First-principles data

Mn2 O6 Sn1 Zr1 in R3 | DFT (PBE) (remark: not the ground state) | theoretical E$_{gap}$: 1.08 eV
orthorhombic GeSe, free-standing 2D crystal, 1 layer | HSE06@PBE | theoretical E$_{gap}$: 1.62 eV; vs measured: GeSe (Pnma): band gap = 1.26 eV (nanostructure, 4 layers, diffuse reflectance)
Ge2 Si6 Ta1 Ti2 V1 in C2 | TPSS | theoretical E$_{gap}$: 0.00 eV
(100) Al1 Cu1 surface in C2/m, 8.6 Å film | DFT (PBE) | theoretical E$_{gap}$: 0.00 eV; vs measured: bulk Al1 Cu1 (body-centered orthorhombic): band gap = 0 eV (metallic, no gap)
SnSi5Ge6 in Pm | r2SCAN meta-GGA | theoretical E$_{gap}$: 0.49 eV
NaScSi2O6 in C2/c, (001) surface, 5.1 Å film | DFT (PBEsol) | theoretical E$_{gap}$: 2.78 eV
(010) Ag1 Ca2 Ge1 surface in Amm2, 3.9 Å film | DFT (PBE) | theoretical E$_{gap}$: 0.00 eV
Al2 P1 Sb1 in P3m1 | DFT (PBEsol) | theoretical E$_{gap}$: 0.23 eV
Ge3 Mo1 Si3 W2 in C2 | PBE0 | theoretical E$_{gap}$: 0.83 eV
(010) Al4 As1 P3 surface in Cm, 9.8 Å film | DFT (PBE) | theoretical E$_{gap}$: 0.97 eV
ScTiN2 in Pmmn, (010) surface, 8.8 Å film | DFT-LDA | theoretical E$_{gap}$: 0.00 eV
(001) B1 AgCl surface, 14.0 Å film | PBE0@PBE | theoretical E$_{gap}$: 3.26 eV; vs measured: bulk AgCl (Fm-3m): band gap = 3.2 eV (298 K)